Formula & Symmetry & Method & Remark & Computed Eg [eV] & experimental value \\
\hline
Sn₄AlPt₁₅ & P4/mmm & r²SCAN & - & 0.0 & - \\
WPb₂O₅ & C2/m & DD-r²SCANH with spin-orbit coupling & - & 4.6 & optical gap = 3.9 eV (at an unstated temperature, by ultraviolet and visible reflectance, on a powder) \\
Sn₂Cd₂AsP₃ & C2 & r²SCAN & - & 0.6 & - \\
Ra₄GeSiS₈ & Pmc2₁ & HSE & - & 3.7 & - \\
Cu2MgSiSe4 & Pmn21 & r²SCANh & - & 2.1 & - \\
Mg3N2 & Ia-3 & HSE & - & 2.8 & band gap = 2.8 eV (anti-bixbyite) \\
SnAu₂SrSe₄ & I222 & HSE & - & 1.9 & - \\
tetragonal HfO₂ & - & HSE & - & 6.3 & HfO2 (monoclinic, P21/c): band gap = 5.7 eV \\
Ge₂Se₃ & R-3m & HSE & - & 0.0 & Ge2Se3 (amorphous): optical gap = 1.8 eV \\
ZnNaAs & P4/nmm & HSE & - & 1.2 & - \\
ordered Ga₀.₅Al₀.₅Sb & P-4m2 & HSE & - & 1.1 & - \\
pre-perovskite TiPbO₃ & - & DD-r²SCANH with spin-orbit coupling & - & 4.0 & - \\
CdSnBiAs & Cc & HSE & - & 0.0 & - \\
BiSbSe₃ & R3m & HSE06+D3 & - & 0.3 & - \\
YBi2TaO7 & Imma & G0W0 with spin-orbit coupling & - & 3.0 & - \\
PbCu₂Tm₂ & P4/mbm & r²SCAN & 4f levels left out & 0.0 & - \\